With MACE-MPA-0 (machine-learned potential), we obtain for ordered Si₀.₁₂₅Ge₀.₈₇₅ [P-43m, No. 215] (+1% equibiaxial strain in (110)) a total energy per atom referenced to zero strain of 2.208 meV atom⁻¹ and an average of the two in-plane principal stresses (tension taken as positive) of 1.515 GPa.
With revPBE, we obtain for Si₃CGe₂ [P3m1, No. 156] a calculated bandgap energy of 0.00 eV.
With rVV10, we obtain for PbAs₂O₂Te₂ [R-3m, No. 166] a harmonic average of the effective mass of holes over crystal directions of 0.457 m_e.
With GGA-PBEsol, we obtain for rock-salt tantalum(IV) carbide [Fm-3m, No. 225] (at 2.5 GPa) a calculated bandgap energy of 0.00 eV.
Calculations on PbSnHf₂O₆ [P4/mmm, No. 123] (at 9 GPa) with GGA-PBE yield an atomic volume of 13.4 Å³ per atom.
With GGA-PBE, we obtain for Fe5NiO8 [R-3m] (+0.75% biaxial strain in the (10-10) plane) (remark: not the ground state; doubtful) a magnetic moment of 0.71 μB per atom.
With PBE+D3(BJ), we obtain for BiYO2Te [I4mm] (+0.8% uniaxial strain along [100]) a lowest optical-branch frequency at the BZ center (negative for an imaginary mode) of 60.48 cm⁻¹ and a direction-averaged optical dielectric constant of 11.30.
With GGA-PBEsol, we obtain for a nanosheet of NiBr₂ (nickelous bromide) a lowest optical-branch frequency at the BZ center (negative for an imaginary mode) of 107.3 cm⁻¹.
With PET-OMAD-S (machine-learned potential), we obtain for Ru₅Pt [P-6m2, No. 187] a G_VRH of 156.2 GPa, a modulus of elasticity (Hill average) of 401.0 GPa, an elastic stiffness constant C11 of 546.5 GPa, an elastic stiffness constant C12 of 186.7 GPa, an elastic stiffness constant C13 of 187.5 GPa and an elastic stiffness constant C33 of 560.1 GPa.
With GGA-PBEsol, we obtain for a nanosheet of ordered In₀.₅Ga₀.₅S₀.₅Se₀.₅ (remark: doubtful) a valence band maximum below the vacuum level of 6.40 eV.
With PET-OMat-S (machine-learned potential), we obtain for La₂TiFeO₆ [P4/mmm, No. 123] (remark: without LO-TO splitting) a highest-frequency Γ mode without LO–TO splitting of 665 cm⁻¹.
With PET-OMat-S (machine-learned potential), we obtain for HfZr₂SnO₈ [Amm2, No. 38] (strained +2.25% in shear between [001] and [100]) a total energy per atom referenced to zero strain of -0.654 meV atom⁻¹ and a shearing stress (τ) of -0.342 GPa.
Calculations on ordered Ta₀.₂₅Nb₀.₇₅As₀.₅Sb₀.₅ [Cm, No. 8] with PET-OMAD-S (machine-learned potential) yield an atomic volume of 19.0 Å³ per atom.
With GGA-PBE, we obtain for WC-type niobium(III) nitride [P-6m2, No. 187] a DOS at the Fermi level of 0.111 states/eV per atom.
With rev-vdW-DF2, we obtain for Sn₂Bi₂Te₅ [R3m, No. 160] (constrained to the Ge₂Bi₂Te₅ lattice) a mean nearest-neighbour (NN) spacing of 3.031 Å and an avg. NN distance at the Sn site (3 neighbors) of 2.969 Å.
With GGA-PBEsol, we obtain for BiFeSe3 [R3m] a calculated density of 7.154 g/cc, a mean nearest-neighbour (NN) spacing of 2.453 Å, a cell parameter a of 6.843 Å, a unit-cell edge length c of 8.617 Å and an avg. NN distance at the Se site (2 neighbors) of 2.453 Å.
With GGA-PBEsol, we obtain for MgSiO3 [R3c] (+3% uniaxial strain along [0001], other dimensions held) a calculated bandgap energy of 4.61 eV. When unstrained MgSiO3 (enstatite, Pbca) is measured, the band gap is 8.8 eV (300 K, normal-incidence specular reflectance).
With GGA-PBE, we obtain for IrCo₄Al₇ [Pmmm, No. 47] (+1% equibiaxial strain in (001)) a cell parameter a of 4.210 Å, a b-axis lattice constant of 5.341 Å, a unit-cell edge length c of 8.098 Å, a calculated density of 5.624 g/cc, a mean nearest-neighbour (NN) spacing of 2.436 Å and a d_min(Co–first shell) of 2.400 Å.
With GGA-PBEsol, we obtain for Hf₄W₂BN [P-3m1, No. 164] (remark: doubtful: it includes the strain energy of another functional's geometry) an E_form of -0.38 eV/atom.
With r²SCAN, we obtain for bcc copper (remark: doubtful: it includes the strain energy of another functional's geometry) an energy relative to the face-centred cubic (fcc) structure of 40.39 meV atom⁻¹.
With GW (G0W0 from PBE), we obtain for MoSSe [P-6m2, No. 187] (-0.75% equibiaxial strain in (0001)) a calculated bandgap energy of 1.18 eV. As measured, MoSSe (P3m1) has an optical gap of 1.68 eV (film, 1 layer, photoluminescence).
Calculations on PdAg5Sn2 [Pmm2] (+2% biaxial strain in the (100) plane) with MACE-MPA-0 (machine-learned potential) yield a total energy per atom referenced to zero strain of 4.220 meV atom⁻¹ and an average of the two in-plane principal stresses (tension taken as positive) of 1.725 GPa.
With rVV10, we obtain for PtSSe [Cm, No. 8] (constrained to the SnSSe lattice) a mean nearest-neighbour (NN) spacing of 2.516 Å and an avg. NN distance at the Pt site (6 neighbors) of 2.538 Å.
With PBE+D3(BJ), we obtain for ordered Cd₀.₅Zn₀.₅S₀.₇₅Se₀.₂₅ [P3m1, No. 156] an electron effective mass of 0.11 m_e.